First-principles data

optB88-vdW predicts that rock-salt InN [Fm-3m] (remark: without LO-TO splitting) has a highest Γ-point phonon frequency of 236 cm^-1. When InN (F-43m) is measured, the highest zone-centre phonon is 457 cm⁻¹ (film, Raman scattering).
r²SCAN predicts that tin antimonide [P6/mmm, no. 191] (remark: without LO-TO splitting) has a highest Γ-point phonon frequency of 126 cm^-1.
r²SCAN predicts that rutile-type iridium oxide (uniaxial [001] strain of +1%) (remark: without LO-TO splitting) has a highest Γ-point phonon frequency of 755 cm^-1. Experiment gives unstrained IrO2 (rutile, P42/mnm) a highest zone-centre phonon of 752 cm⁻¹ (A1g, highest of Raman-active modes only, Raman scattering).
MACE-MPA-0 (machine-learned potential) gives Ba₂PbHfO₆ [P4/mmm, no. 123] (remark: without LO-TO splitting) a highest Γ-point phonon frequency of 681 cm^-1.
MACE-MPA-0 (machine-learned potential) gives AuAlC₂O₆ [R3̄, no. 148] (remark: doubtful: it relaxed to a cell whose proportions differ from the given one's by over 8%; without LO-TO splitting) a highest Γ-point phonon frequency of 1353 cm^-1.
LDA gives In3GaH12 [R-3m] (remark: without LO-TO splitting) a highest Γ-point phonon frequency of 1675 cm^-1.
SevenNet-0 (machine-learned potential) predicts that ordered Mg₀.₁₂₅Cd₀.₂₅Zn₀.₆₂₅S [P3m1, no. 156] (remark: without LO-TO splitting) has a highest Γ-point phonon frequency of 333 cm^-1.
PET-MAD-S 1.6+D3(BJ) (machine-learned potential) predicts that Y₅AlAs₆ [P6̄m2, no. 187] (remark: without LO-TO splitting) has a highest Γ-point phonon frequency of 257 cm^-1.
PET-OMAD-S (machine-learned potential) gives ordered GaP₀.₅As₀.₅ [P3m1, no. 156] (remark: without LO-TO splitting) a highest Γ-point phonon frequency of 336 cm^-1.
PBE predicts that Na2TaNbO6 [R3] (+3% biaxial strain in the (0001) plane, other dimensions held) (remark: without LO-TO splitting) has a highest Γ-point phonon frequency of 871 cm^-1.
PBEsol gives Ni2Zn2PAs [P4mm] (remark: without LO-TO splitting) a highest Γ-point phonon frequency of 277 cm^-1.
MACE-MPA-0 (machine-learned potential) predicts that V2HF [P-4m2] (remark: doubtful: it relaxed to a cell whose proportions differ from the given one's by over 8%; without LO-TO splitting) has a highest Γ-point phonon frequency of 1030 cm^-1.